Crystal	Space group	System	Method	Remark	Result	experiment
tetragonal HfZr2Pt4Bi4	I-42m	-	r2SCAN meta-GGA	doubtful: two programs disagree under PBEsol	computed minimum direct energy gap 0.699 eV	-
orthorhombic NbNiSi3	Cmmm	uniaxial strain ε = +1.6% along [001]	r2SCAN meta-GGA	-	a-axis lattice constant 3.812 Å; cell length b 20.13 Å; unit-cell edge length c 3.742 Å; crystal density 5.455 g cm⁻³; mean nearest-neighbour (NN) spacing 2.278 Å; min. Nb–1NN distance 2.729 Å	-
tetragonal MnCoIn	I4mm	-	DFT (PBEsol)	-	net magnetization 1.63 μB/atom	-
orthorhombic Ti2TaRu	Ama2	-	r2SCAN meta-GGA	-	mean atomic volume 16.1 Å3/atom	-
rhombohedral BiNiO3	R3c	-	r2SCAN meta-GGA	-	mean atomic volume 11.3 Å3/atom	-
orthorhombic LaZrAgN	Cmcm	-2% equibiaxial strain in (100)	r2SCAN meta-GGA	-	longest center-to-vertex distance in the Zr coordination polyhedron 2.285 Å; relative change in the (100) interplanar spacing 1.783 %	-
TaRhCoCd	I-4m2	-	SevenNet-0 (machine-learned potential)	doubtful: it relaxed to a cell whose proportions differ from the given one's by over 8%	mean atomic volume 15.5 Å3/atom	-
monoclinic Ti5Se3S	Cm	-	DFT (PBEsol)	-	electronic DOS in a window of about ±0.2 eV centered on the Fermi energy 0.722 states/eV per atom	-
Y3Rh2Pt	P4/mmm	-	PET-OMAD-S (machine-learned potential)	-	mean atomic volume 19.7 Å3/atom	-
monoclinic Pd6CuAu	P2/m	-	r2SCAN meta-GGA	-	crystal density 12.49 g cm⁻³; mean nearest-neighbour (NN) spacing 2.708 Å; a-axis lattice constant 4.788 Å; cell length b 2.765 Å; unit-cell edge length c 9.155 Å; conventional-cell β 99.59 degrees	-
Pt2NiAl3	P-4m2	at 4 GPa	PET-OMat-S (machine-learned potential)	-	mean atomic volume 16.3 Å3/atom	-
ordered GeSe0.5Te0.5	-	two-dimensional (2D) nanosheet, in-plane strain: -0.75%, biaxial	vdW-DF-cx	-	ΔE vs. the undeformed cell 1.152 meV atom⁻¹; average in-plane stress (tensile positive) -0.512 N/m	-
hexagonal PtGe	P6_3/mmc	-	DFT (PBEsol)	-	mean atomic volume 16.9 Å3/atom	PtGe (Pnma): volume = 16.14 Å³/atom (diffraction)
tetragonal Fe2CoGe	P4/mmm	-	HSE06 hybrid DFT	doubtful	elastic stiffness c44 86.60 GPa; ν (Hill average) 0.269	-
MnFe2Si	Fm-3m	-	optPBE-vdW	-	electronic DOS in a window of about ±0.4 eV centered on the Fermi energy 0.816 states/eV per atom; spin polarization P close to the Fermi level 85.90 %; largest atomic spin magnetic moment 2.439 Bohr magnetons	-
trigonal Na2TeF6	P312	-	SOGGA	-	E_onset (α = 10 μm⁻¹) 3.926 eV; optical reflectivity at a wavelength of 589 nm 7.087 %; real refractive index (589 nm) 1.726; 589 nm extinction coefficient 0.000; real refractive index (193 nm) 1.679; 193 nm extinction coefficient 0.153	-